Calculated properties

orthorhombic SrPbO₃ [Pnma] by r²SCAN+rVV10 → energy of formation -2.00 eV/atom; vs lab value: formation enthalpy -949.4 kJ/mol (powder, 298.15 K, isoperibol solution calorimetry in 6M HCl)
pyrite FeS₂ by revTPSS → energy of formation -0.53 eV/atom; vs lab value: formation enthalpy -178.2 kJ/mol
GaNb₄S₈ [F-43m] by LAK → energy of formation -1.23 eV/atom
Nb₂CAs MAX phase [P6₃/mmc] by HSE → energy of formation -0.80 eV/atom
thortveitite-type Mn₂P₂O₇ by GGA-PBE → energy of formation -1.95 eV/atom
orthorhombic ZnAs by optB88-vdW → energy of formation -0.14 eV/atom
FeB-type ThSi by r²SCAN, corrected for spin-orbit coupling → energy of formation -0.73 eV/atom; vs lab value: formation enthalpy -126 kJ/mol, or -0.653 eV/atom (298 K)
cubic double perovskite Ba₂ZnWO₆ by r²SCAN+D4 → energy of formation -2.75 eV/atom
pyrite-type SiAs2 [Pa-3] by PBE+D3 → energy of formation -0.01 eV/atom; vs lab value: SiAs2 (Pbam): formation enthalpy -11.1 kJ/mol (298 K, direct synthesis drop calorimetry)
tetragonal SrC2 [I4/mmm] by r²SCAN-L → energy of formation -0.15 eV/atom; vs lab value: formation enthalpy -75 kJ/mol (298 K)
Li2Pt3B [P4332] by rev-vdW-DF2 → energy of formation -0.55 eV/atom
NdVO₄ [I4₁/amd] by PBE+D3 → energy of formation -3.01 eV/atom